r²SCAN gives the (01-12) surface of ThHf2Fe9 (R-3m) a vacuum work function of 4.03 eV.
r²SCAN predicts that NaSrAs (P4/nmm, No. 129) has a ΔE (half-Heusler) of 0.0 meV per atom.
r²SCAN predicts that PdAgGa2 (C2/m, No. 12) has an E_f of -0.32 eV atom⁻¹.
r²SCAN gives Hf2FeP (P21/m, No. 11) a net magnetic moment μ of 0.00 μB per atom.
PBEsol predicts that Ti5SnTe3 (Cm) has a volume of 20.6 A^3/atom.
PBEsol predicts that ThFe2GeC (Cmcm, No. 63) has a theoretical electronic band gap of 0.00 eV.
r2SCAN+U predicts that BiW2O7 (P2/c, No. 13) (remark: the magnetic order is undecided) has a largest atomic magnetic moment of 0.28 μ_B, a saturation magnetization of 0.09 T, an absolute value of the spin polarization at EF of 100 % and a FM stabilisation energy against the most favourable competing order of 2 meV per magnetic atom.
r2SCAN+U predicts that trirutile V2WO6 has a largest atomic magnetic moment of 1.51 μ_B, a saturation magnetization of 0.00 T and a FM stabilisation energy against the most favourable competing order of -20 meV per magnetic atom. Experiment gives it an ordered moment of 0.9 μB (for V, neutron powder diffraction).
r2SCAN+rVV10 gives ReOCl4 (I4, No. 79) a volumetric mass density of 4.11 g/cm³, a decomposition energy ΔEd (compound minus competing phases) of -34 meV per atom and a cohesive energy (E_coh) of 3.75 eV atom⁻¹. In the lab, ReOCl4 (phase not stated) shows a density of 3.309 g/cm³.
r²SCAN gives the (100) BaB5O4 surface (Pmn21, No. 31) a specific surface energy of 1.03 J m-2.
r²SCAN gives NiRhAl2 (P4/mmm, No. 123) a K0 of 194 GPa.
r²SCAN gives LaAuSn (P63mc, No. 186) an energy liberated on incorporation of N2 of 1.34 eV per molecule and a first-step gravimetric N2 capacity of 1.5 %.